DFT results

DFT-r2SCAN run on Li2Zr2Rh2TlSb in P-4m2 finished: bulk modulus = 131 GPa
DFT-r2SCAN run on Ba2HfO4 in I4/mmm finished: bulk modulus = 120 GPa
DFT-r2SCAN run on AgGa2Si2As5 in Cc finished: bulk modulus = 73 GPa
DFT-r2SCAN run on BiAs in Pnma finished: bulk modulus = 31 GPa
r2SCAN+rVV10 run on SnSb2Te4 in P6_3mc finished: bulk modulus = 33 GPa; vs expt.: SnSb2Te4 (R-3m): bulk modulus 31.6 GPa (300 K, high-pressure powder XRD)
DFT-r2SCAN run on GaAlN2 in Pmc21 finished: bulk modulus = 204 GPa
DFT-r2SCAN run on Sc3B4S in R-3m finished: bulk modulus = 165 GPa
r2SCAN+rVV10 run on glaserite-type K3NaMo2O8 in P-3m1 finished: bulk modulus = 35 GPa
r2SCAN+rVV10 run on Cu2ZnBr4 in I-42m finished: bulk modulus = 29 GPa
DFT-PBEsol run on Hf4O in P-3m1 finished: bulk modulus = 140 GPa
r2SCAN+rVV10 run on Rb2CdSnTe4 in I-42m finished: bulk modulus = 20 GPa
DFT-PBEsol run on YbNiC2 in Amm2 finished: bulk modulus = 146 GPa